Simulation summary

| Crystal | Space group | Case | Functional | Remark | Result | expt. |
|---|---|---|---|---|---|---|
| GaBAsSb | R3m | - | PBEsol | - | bulk modulus B 83 GPa | - |
| chalcopyrite CuAlSe2 | I-42d | - | PET-OMAD-S (machine-learned potential) | - | bulk modulus B 70 GPa | bulk modulus = 84 GPa (chalcopyrite) |
| RbO3Cl | R3m | - | r2SCAN | - | volume 17.1 Å^3/atom | volume = 17.51 Å³/atom (diffraction) |
| AlBN2 | P3m1 | - | PBEsol | - | ε(0) 10.3 | - |
| zircon-type YPO4 | - | - | PBE | - | directional harmonic mean hole mass ⟨1/m_h*⟩⁻¹ 2.990 m₀ | - |
| ZnTe | F-43m | -1% biaxial strain in the (110) plane | MACE-MPA-0 (machine-learned potential) | - | volume 29.5 Å^3/atom | unstrained ZnTe (F-43m): volume = 28.22 Å³/atom (diffraction) |
| L12 Al3Hf | - | - | PBE | - | volume 17.2 Å^3/atom | - |
| Zn2CaP2 | P-3m1 | - | PBEsol | without LO-TO splitting | top zone-centre optical mode 298 cm⁻¹ | - |
| ordered Cs0.75Rb0.25H | Pm-3m | - | PBEsol | - | longitudinal wave velocity of the polycrystalline aggregate 2.486 km s⁻¹; transverse wave speed c_T in a polycrystalline solid 1.509 km s⁻¹; Debye characteristic temperature from elastic data 160.3 K | - |
| AlWTiC | P-6m2 | on the lattice of HfWAlC | PBEsol | - | mean nearest-neighbour distance 2.326 Å; mean distance d_avg of the 3 nearest atoms from the Ti site 2.119 Å | - |
| Al4As3N | P-43m | - | PBEsol | - | G_Hill 45.82 GPa; VRH Young's modulus 117.6 GPa; ω_max(Γ) of the simulation cell 494.3 cm⁻¹; enthalpy of mixing ΔH_mix from the F-43m end members AlAs and AlN 220.9 meV atom⁻¹; ν_H 0.283; calculated Vickers hardness (empirical relation) 6.918 GPa | - |
| half-Heusler LiZnAs | F-43m | -3% biaxial strain in the (001) plane | TPSS | - | strain energy 16.15 meV atom⁻¹; mean in-plane stress (negative in compression) -3.899 GPa | - |